Simulation summary

Q: What does TM give for the (110) surface of Ti2CrZn [P4/mmm] (10.8 Å film)?
A: The calculated band gap is 0.00 eV.

Q: What does GGA-PBEsol give for the (110) facet of Fr2PdH6 [#225] (6.4 Å film)?
A: The calculated band gap is 3.55 eV.

Q: What does LDA give for Hf3Ti3CoSb2 [#189]?
A: The calculated band gap is 0.00 eV.

Task: estimate the LDA result for the (110) facet of Sc3Pd2Zn [#123] (9.3 Å film).
Answer: calculated band gap 0.00 eV

Q: What does GW (G0W0@PBEsol) give for CaTiF6 [Fm-3m]?
A: The calculated band gap is 9.70 eV.

Task: estimate the HSE result for the (100) facet of In5N2PAs2 [#44] (5.9 Å film).
Answer: calculated band gap 1.13 eV

Task: estimate the LDA result for the (100) surface of Hf2Ni2Au [P4/mbm] (3.5 Å film).
Answer: calculated band gap 0.00 eV

Q: What does HSE give for A15 Ti3Ir?
A: The calculated band gap is 0.00 eV.
When it is measured, the band gap is 0 eV (a metal, no gap).